* monoclinic Pb5 S6 Sn1 (P2/m): PET-OMat-S (machine-learned potential) mean atomic volume 26.7 Å3/atom
* rhombohedral Au1 La1 O1 (R-3m): SCAN+rVV10 (remark: doubtful: it includes the strain energy of another functional's geometry) E_f -2.45 eV atom⁻¹
* trigonal Ru1 Sc6 Te2 (P31m), Y(Sc) center (11-fold site), sublattice concentration 1/18: HSE (remark: doubtful: the cells may differ in a second way, such as a distortion that only some of them made, so their differences needn't come from the stated change) substitutional energy -0.45 eV
* Ta10Nb3 (P-1): optB88-vdW DOS within ~0.4 eV of EF 1.359 states/eV per atom
* monoclinic Ag1 Au1 In6 Ni4 (P2/m): r²SCAN unit-cell edge length a 5.317 Å, cell length b 8.975 Å, c lattice constant 5.420 Å
* RhPt3 (R-3m), (11-20) surface, 8.2 Å film: HSE theoretical bandgap energy 0.00 eV
* trigonal Co1 Fe1 Mn2 Ni8 (P-31m): HSE E_f -0.09 eV atom⁻¹
* tetragonal lanthanum orthovanadate, Au(V) center, sublattice concentration 1/6: HSE theoretical widest band gap in the vicinity of the Fermi level 1.560 eV, theoretical energy gap between occupied and unoccupied states 1.560 eV, total magnetization of the cell 2 μB, max. atomic spin moment ms 0.391 μB; vs experimental value: undoped LaVO4 (monoclinic monazite, P21/c): band gap 3.5 eV (powder)
* Li2AlGaSeTe3 (P1): TASK directionally averaged hole effective mass (harmonic mean) 0.523 m_e
* orthorhombic Ca5 F2 N4 Ta1 (Amm2), V(N)^{×} center (5-fold site), 36 atoms per supercell: r²SCAN (remark: doubtful: a missing or small moment may come from starting with too little spin, or none) DOS within ~0.4 eV of EF 0.192 states/eV per atom
* Co1 Rh2, thin film exposing the (0001) face, ~13 Å thick ({111} of the parent cubic lattice), outermost Rh replaced by Ag: GGA-PBEsol E_vac − EF 4.93 eV
* La2IrRu2Ni (C2/m): GGA-PBEsol mean atomic volume 17.7 Å3/atom
* Pt4Pd4Bi (I4/mmm), (100) surface, 12.7 Å film: HSE (remark: doubtful: it includes the strain energy of another functional's geometry) surface energy σ 1.59 J m-2
* (010)-oriented orthorhombic Ag2 In1 surface (Pnma), 8.4 Å thick: LDA E_vac − EF 4.48 eV
* tetragonal Cu1 Ir4 La2 P3 (P-4m2), Sb(P) center (5-fold site), sublattice concentration 1/9: GGA-PBEsol DOS within ~0.4 eV of EF 0.438 states/eV per atom
* (10-10)-oriented hexagonal Al2 Ti1 surface (P6_3/mmc), 8.8 Å thick: HSE theoretical bandgap energy 0.00 eV
* monoclinic Se1 Sr8 Te5 (C2/m): r²SCAN E_f -1.74 eV atom⁻¹
* triclinic As1 In1 Pd3 (P1), Ag(In) center (site 1 of 2), sublattice concentration 1/6: SOGGA DOS within ~0.4 eV of EF 0.411 states/eV per atom
* RhNiP (P4/nmm), Au substituting for Ni, 1 in 8: r2SCAN+rVV10 DOS within ~0.4 eV of EF 0.232 states/eV per atom
* tetragonal Ga1 Mn1 V1 (I4mm), neutral vanadium antisite on the Ga site, 27-site supercell, all Δμ = 0 relative to the elemental phases: mBEEF (remark: doubtful: it includes the strain energy of another functional's geometry) E_f -0.43 eV
* I1 Pt1 Sr2, thin film exposing the (010) face, approximately 9 Å thick, indexed in the unit cell of the ordered structure: SOGGA theoretical bandgap energy 0.00 eV
* Bi1 Ga1 Ge2, thin film exposing the (110) face, about 8 Å thick, with antimony in place of the outermost bismuth: MS-B86bl DOS within ~0.2 eV of EF 0.195 states/eV per atom
* (110)-oriented tetragonal Co2 Fe3 surface (P4/mmm), 7.9 Å thick: HSE magnetic moment 2.51 μB/atom
* monoclinic Cd1 Ga6 In2 Sr3 Zn3 (C2): PET-MAD-S 1.6 (machine-learned potential) E_f -0.44 eV atom⁻¹
* MgLa2 (Cmcm), (100) surface, 3.8 Å film: HSE12s theoretical bandgap energy 0.00 eV
* tetragonal Al1 Ni2 Ti3 (P4/mmm): GAM DOS within ~0.4 eV of EF 1.154 states/eV per atom
* Si6Ge5Sn (Pm), B substituting for Si (site 4 of 6), 1 in 24: r2SCAN+SOC (remark: doubtful: it includes the strain energy of another functional's geometry) substitutional energy 0.84 eV
* L12 VRh3, Mo(Rh) center, sublattice concentration 1/24: r2SCAN+SOC substitutional energy 0.68 eV
* RbZnP (P-6m2): MACE-MPA-0 (machine-learned potential) E_f -0.43 eV atom⁻¹
* chalcopyrite ZnSnP2 (I-42d), Zr substituting for Zn, 1 in 10: LDA (remark: doubtful: the moment doesn't fit the electron count, so bands are partly filled on this k-mesh) total magnetization of the cell 1.759 μB, max. atomic spin moment ms 0.523 μB
* cubic B1 Ca2 Rh6 (Fm-3m), V(B)^{×} center, 36-site supercell, all Δμ = 0 relative to the elemental phases: HSE (remark: doubtful: it includes the strain energy of another functional's geometry) E_f 2.91 eV
* monoclinic H3 O2 Rb1 (Cc), P(O) center (3-fold site), sublattice concentration 1/12: PBEsol+SOC total magnetization of the cell 1 μB, max. atomic spin moment ms 0.350 μB, magnitude of the largest atomic orbital magnetic moment 0.009 μB